Simulation summary

Calculations on hexagonal Pd3In [P63/mmc] with DFT (LDA) (remark: doubtful: it includes the strain energy of another functional's geometry) yield a ΔHf of -0.41 eV per atom. Experiment gives Pd3In (I4/mmm) a formation enthalpy of -212.6 kJ/mol (powder, 320 K, liquid-tin solution calorimetry).

With DFT (r2SCAN), we obtain for tetragonal LaY2In [I-4m2] an atomic volume of 30.1 Å³/atom.

Calculations on the (110) surface of Y4HfRh5 [P4/mmm] (9.4 Å film) with DFT (PBEsol) yield a surface formation energy of 1.45 J m⁻².

With DFT (PBEsol), we obtain for a neutral La monovacancy (VLa) (3-fold site) in rhombohedral LaB2C [R-3m] (48-site supercell) a density of electronic states g(E) within roughly 0.4 eV on either side of the Fermi level of 0.308 states/eV per atom.

With BEEF-vdW, we obtain for a Li dopant on an Au site (LiAu) in orthorhombic Ba5Au2Ga [Fmmm] (substitution level 1/8) (remark: doubtful: it includes the strain energy of another functional's geometry) a substitution energy E_sub of 1.71 eV.

With PET-OMAD-S (machine-learned potential), we obtain for a Sr dopant on a Ba site (SrBa) in orthorhombic BaMgLa2O5 [Immm] (substitution level 1/5) a substitution energy E_sub of 0.12 eV.

Calculations on monoclinic Cs2CaSe2 [C2/c] with r²SCAN+D4 yield a computed largest energy gap near the Fermi level of 2.712 eV and a computed gap between the highest occupied and lowest unoccupied levels of 2.712 eV.

Calculations on a Co dopant on a Ni site (CoNi) (site 3 of 3) in orthorhombic Mn2Ni5Ge [Pbam] (substitution level 1/20) with DFT (r2SCAN) yield a substitution energy E_sub of 0.32 eV.

Calculations on a two-dimensional structure of monoclinic AgGeSeS2 [C2/m] (2-layer stack) with r²SCAN+D3(BJ) yield an electron work function of 5.71 eV.

Calculations on trigonal Mo2Ru3Co2 [P3m1] with hybrid DFT (HSE06) yield a density of electronic states g(E) within roughly 0.4 eV on either side of the Fermi level of 0.629 states/eV per atom, a spin polarization P close to the Fermi level of -12.77 % and a maximum local spin moment of 2.222 μB.

With hybrid DFT (HSE06), we obtain for an In dopant on a Cd site (InCd) (site 4 of 6) in rhombohedral Cd6HgS4Se3 [R3m] (substitution level 1/18) (remark: doubtful: it includes the strain energy of another functional's geometry) a substitution energy E_sub of 0.97 eV.

With vdW-DF2, we obtain for a Hf dopant on a Zn site (HfZn) in chalcopyrite zinc silicon arsenide (10% Hf doping) a total magnetic moment per cell of 1.926 μB and a maximum local spin moment of 0.951 μB.

With rev-vdW-DF2, we obtain for the (001) tetragonal HfTi4N4 surface [I4/m] (film thickness 6.3 Å) an electron work function of 2.96 eV.

With HSE12s, we obtain for Na substituting for Y in tetragonal YC2 [I4/mmm] (1 in 8) a density of electronic states g(E) within roughly 0.4 eV on either side of the Fermi level of 0.208 states/eV per atom.

Calculations on a (100)-oriented film of Ni2AuZn (ca. 8 Å thick, in the ordered crystal's own setting, outermost Au sites occupied by Cu) with hybrid DFT (HSE06) (remark: doubtful: the run may have ended in a false, metastable or unconverged electronic or spin state) yield a net spin moment of 0.25 μ_B/atom.

Calculations on a neutral Sr monovacancy (VSr) (7-fold site) in triclinic Sr3AuSn3 [P-1] (28-atom cell, chemical potentials of the pure elements) with DFT (r2SCAN) yield a defect formation enthalpy ΔHf of 2.77 eV.